Simulation summary

According to r2SCAN meta-GGA, Cl-site Br (next to 1 Na and 1 Sc) in Cl6 In2 Na1 Sc1 in R3 (substitution level 1/18) has an a-axis lattice constant of 7.386 angstrom, a c of 17.67 angstrom, an avg. dopant–NN distance (2 neighbors) of 2.784 angstrom and a volume change per atom of 0.792 %.
According to r2SCAN meta-GGA, Cu-site Li (next to 8 Al, 1 Cu and 5 Ir) in Al8 Cu3 Ir2 Ni3 in P4mm (substitution level 1/6) has an a-axis lattice constant of 4.140 angstrom, a c of 11.86 angstrom, an avg. dopant–NN distance (14 neighbors) of 2.747 angstrom and a volume change per atom of 0.164 %.
At the r2SCAN meta-GGA level, Rh-site Fe in Ga1 Rh1 V6 in Pm-3 (substitution level 1/4) shows an a-axis lattice constant of 4.729 angstrom, an avg. dopant–NN distance (12 neighbors) of 2.591 angstrom and a volume change per atom of -1.083 %.
At the HSE06 hybrid DFT level, O-site S (5-fold site) in La1 Na1 O4 Ti1 in P4/nmm (6.25% S substitution) shows an a-axis lattice constant of 3.816 angstrom, a c of 13.19 angstrom, a mean dopant–nearest-neighbour distance of 2.683 angstrom and a volume change per atom of 4.325 %.
At the r2SCAN+D3(BJ) level, Te-site I in Hf3 Se6 Te2 Ti1 in P2/m (substitution level 1/4) shows an a-axis lattice constant of 6.491 angstrom, a b-axis lattice constant of 3.747 angstrom, a c of 12.72 angstrom, an avg. dopant–NN distance (3 neighbors) of 2.938 angstrom and a volume change per atom of -0.010 %.
According to r2SCAN meta-GGA, Al4 Ni1 in I4/mmm has an a-axis lattice constant of 2.763 angstrom, a c of 18.78 angstrom, a crystallographic density Dx of 3.860 g/cc, a mean nearest-neighbour (NN) spacing of 2.595 angstrom and a shortest nearest-neighbor distance of 2.483 angstrom.
According to HSE06 hybrid DFT, La2 S1 Te2 in Cmc21 has an a-axis lattice constant of 4.540 angstrom, a b-axis lattice constant of 17.80 angstrom, a c of 8.255 angstrom, a crystallographic density Dx of 5.628 g/cc, a mean nearest-neighbour (NN) spacing of 2.983 angstrom and a shortest nearest-neighbor distance of 2.780 angstrom.
At the DFT (PBEsol) level, Ge3 Np1 in P4/mmm shows an a-axis lattice constant of 4.171 angstrom and a c of 4.115 angstrom.
At the DFT (PBEsol) level, Al5 Co2 Ti1 in I4/mmm shows an a-axis lattice constant of 3.878 angstrom and a c of 14.33 angstrom.
According to r2SCAN meta-GGA, Fe4 Pd3 Pt1 in Pmma has an a-axis lattice constant of 8.773 angstrom, a b-axis lattice constant of 5.434 angstrom and a c of 4.618 angstrom.
At the r2SCAN+rVV10 level, Mo1 S2 Te2 W1 in Pmm2 shows an a-axis lattice constant of 3.360 angstrom, a b-axis lattice constant of 13.61 angstrom and a c of 5.770 angstrom.
According to r2SCAN meta-GGA, Y8CTe3S3 in R-3m has an a-axis lattice constant of 7.982 angstrom and a c of 20.99 angstrom.
At the r2SCAN meta-GGA level, Pt1 Si3 Y2 in Fmmm shows an a-axis lattice constant of 8.090 angstrom, a b-axis lattice constant of 8.247 angstrom and a c of 14.03 angstrom.
At the r2SCAN meta-GGA level, F6 Pd1 Zn2 in P-31m shows an a-axis lattice constant of 5.259 angstrom and a c of 4.571 angstrom.
At the r2SCAN meta-GGA level, Ga-site C in chalcopyrite CuGaSe2 (substitution level 1/8) shows an a-axis lattice constant of 5.571 angstrom, a c of 10.96 angstrom, an avg. dopant–NN distance (4 neighbors) of 2.179 angstrom and a volume change per atom of -2.530 %.
At the r2SCAN meta-GGA level, Al2 Au1 Ba1 Ge1 in I4mm shows an a-axis lattice constant of 4.443 angstrom, a c of 11.38 angstrom, a crystallographic density Dx of 6.814 g/cc, a mean nearest-neighbour (NN) spacing of 2.758 angstrom and a shortest nearest-neighbor distance of 2.563 angstrom.
According to r2SCAN meta-GGA, Hf1 N5 V1 Zr3 in I4mm (remark: not the ground state) has an a-axis lattice constant of 3.204 angstrom and a c of 22.56 angstrom.
According to r2SCAN meta-GGA, N substituting for O (site 1 of 3) in Sr3V2O5H2 in Immm (5% N) (remark: not the ground state) has an a-axis lattice constant of 3.657 angstrom, a b-axis lattice constant of 3.892 angstrom, a c of 20.73 angstrom, an avg. dopant–NN distance (2 neighbors) of 1.864 angstrom and a volume change per atom of -0.127 %.
At the r2SCAN meta-GGA level, Cd1 Cs4 F12 Ni3 in R-3m shows an a-axis lattice constant of 6.202 angstrom and a c of 29.95 angstrom. As measured, Cd1 Cs4 F12 Ni3 (R-3m) has a = 6.21, c = 30 Å (diffraction).
According to DFT (PBEsol), MnFeCoPd in P4mm has an a-axis lattice constant of 2.723 angstrom and a c of 6.506 angstrom.
At the r2SCAN meta-GGA level, Ruddlesden-Popper Sr2TiO4 in I4/mmm shows an a-axis lattice constant of 3.889 angstrom and a c of 12.59 angstrom. Measurements on it find a = 3.886, c = 12.597 Å (K2NiF4 type).
According to r2SCAN meta-GGA, Au3 Na1 Te4 Ti1 in P-43m has an a-axis lattice constant of 6.485 angstrom.
At the r2SCAN meta-GGA level, W-site Mo (site 2 of 3) in C6 Nb1 Ta2 W3 in Cm (substitution level 1/6) shows an a-axis lattice constant of 5.965 angstrom, a b-axis lattice constant of 5.716 angstrom, a c of 7.867 angstrom, an avg. dopant–NN distance (6 neighbors) of 2.237 angstrom and a volume change per atom of -0.037 %.
According to HSE06 hybrid DFT, Sn-site Ge (3-fold site) in monoclinic SnF2 (12.5% Ge substitution) has an a-axis lattice constant of 13.83 angstrom, a b-axis lattice constant of 5.114 angstrom, a c of 14.03 angstrom, an avg. dopant–NN distance (3 neighbors) of 1.876 angstrom and a volume change per atom of 0.052 %.
At the r2SCAN meta-GGA level, Pt-site Ag in B2 Ca1 Pd1 Pt6 Sr2 in C2/m (substitution level 1/18) shows an a-axis lattice constant of 9.629 angstrom, a b-axis lattice constant of 5.557 angstrom, a c of 8.382 angstrom, an avg. dopant–NN distance (2 neighbors) of 2.397 angstrom and a volume change per atom of 0.689 %.
According to r2SCAN meta-GGA, Ti-site Hf (6-fold site) in Ti4C3Ge MAX phase (12.5% Hf substitution) has an a-axis lattice constant of 3.121 angstrom, a c of 22.89 angstrom, an avg. dopant–NN distance (6 neighbors) of 2.284 angstrom and a volume change per atom of 2.829 %.
According to r2SCAN meta-GGA, Fe1 O4 Sn1 Zn1 in Imma has an a-axis lattice constant of 5.967 angstrom, a b-axis lattice constant of 6.268 angstrom and a c of 8.791 angstrom.
According to r2SCAN meta-GGA, TiNi3Al4 in I4/mmm has an a-axis lattice constant of 3.894 angstrom, a c of 13.72 angstrom, a crystallographic density Dx of 5.298 g/cc, a mean nearest-neighbour (NN) spacing of 2.470 angstrom and a shortest nearest-neighbor distance of 2.393 angstrom.
At the DFT (PBEsol) level, La-site K in zircon-type LaVO4 (substitution level 1/6) shows an a-axis lattice constant of 7.465 angstrom, a c of 6.541 angstrom, an avg. dopant–NN distance (8 neighbors) of 2.620 angstrom and a volume change per atom of 1.708 %.
According to r2SCAN meta-GGA, Ca1 Cu2 Si1 in P63/mmc has an a-axis lattice constant of 4.070 angstrom, a c of 9.897 angstrom, a crystallographic density Dx of 4.568 g/cc, a mean nearest-neighbour (NN) spacing of 2.518 angstrom and a shortest nearest-neighbor distance of 2.389 angstrom.
According to HSE06 hybrid DFT, Mo substituting for P (site 2 of 2) in CaP2N4 in Cc (1 in 8) has an a-axis lattice constant of 7.202 angstrom, a b-axis lattice constant of 11.83 angstrom, a c of 5.338 angstrom, an avg. dopant–NN distance (4 neighbors) of 1.877 angstrom and a volume change per atom of 5.997 %.
According to r2SCAN meta-GGA, As-site Sb in As1 B1 Nb2 in P63/mmc (substitution level 1/8) has an a-axis lattice constant of 3.395 angstrom, a c of 12.11 angstrom, an avg. dopant–NN distance (6 neighbors) of 2.749 angstrom and a volume change per atom of 1.357 %.